Calculated properties

formula  symmetry  case  method  remark  theoretical band gap [eV]  experimental value
CuSe2 (copper diselenide)  -  (10-10) thin film, ≈10 Å thick, Se → Te substitution at the outermost Se sites  HSE06  -  0.00  -
La2Mg  Cmcm  (001) facet, 8.6 Å slab  r2SCAN+SOC  -  0.00  -
ZnTi8  I4/mmm  (100) facet, 8.6 Å slab  r2SCAN  -  0.00  -
SnGeBi4Se8  Cm  -  HSEsol  -  0.21  -
MnP-type tungsten monophosphide  -  (110) facet, 4.2 Å slab  HSE06  -  0.00  bulk WP (Pnma): band gap = 0 eV (a metal, no gap)
Au3LaSr  Cmcm  (010) facet, 14.3 Å slab  HSE06  -  0.00  -
TiV2O5  Cmcm  (001) facet, 4.9 Å slab  HISS  -  3.35  -
CaPtZn2  R3m  (11-20) surface, 8.7 Å film  PBEsol  -  0.00  -
Al2Co3Mo3  R32  (10-10) facet, 6.0 Å slab  r2SCAN+rVV10  -  0.00  -
Zn3Fe4  -  (001) thin film, t_film ≈ 10 Å, surface ∥ parent {100}_cubic, outermost Zn → Hg  r2SCAN  -  0.00  -
CuSn2  Fm-3m  (111) surface, 7.4 Å film  r2SCAN+SOC  -  0.00  -
ScHf3C2S2  P3m1  (11-20) surface, 6.7 Å film  PBEsol  -  0.00  -
AlZn2Mg2  P4/mbm  (100) facet, 9.9 Å slab  LDA  -  0.00  -
Hf2TiS4Se2  C2/m  -  optPBE-vdW  -  0.27  -
SnInAg  R3m  (11-20) facet, 5.0 Å slab  HSE12s  -  0.00  -
LiAgCdGeSe3Te  P1  -  evGW0@PBEsol  -  1.43  -
TlNa2As  P21/m  (010) facet, 11.3 Å slab  r2SCAN  -  0.70  -
In5Ag  -  (110) thin film, ≈9 Å thick, In → Zn substitution at the outermost In sites  HSE06  -  0.00  -
Mn2Fe5Co  P-6m2  -  r2SCAN  -  0.00  -
Mg2VBr6  C2/m  -  r2SCAN  -  2.35  -
NiCoW2  C2/m  -  LDA  -  0.00  -
CuTiGeSi  P4/nmm  (100) facet, 10.8 Å slab  HSE06  -  0.00  -
SnMg2SiAs4  I-4  (100) facet, 9.0 Å slab  HISS  -  1.71  -
Na3GaI4  I4/mmm  -  r2SCAN+SOC  -  2.37  -
SrGeTeO6  P312  (11-20) facet, 5.1 Å slab  LDA  -  2.13  -
Ca2SrTe3  Immm  (010) facet, 6.4 Å slab  HSE06  -  2.84  -
Ta2SrBa3O9  P-3m1  -  HSE06@PBE  -  5.27  -
OsCrKO6  P312  (11-20) facet, 10.2 Å slab  PBEsol  not the ground state; doubtful: the gap is so narrow that the bands may be crossed or inverted  0.06  -
Au5KCs4  P4/mmm  (110) facet, 8.8 Å slab  r2SCAN  -  1.16  -
Sc3AlAs4S16  I-4  -  HSE06  -  2.40  -
Ni4Ru3FeNb4Mg4  P-43m  -  BEEF-vdW  -  0.00  -
ZrS2I2  P-1  2D sheet, 3-layer  r2SCAN+D3(BJ)  -  1.54  -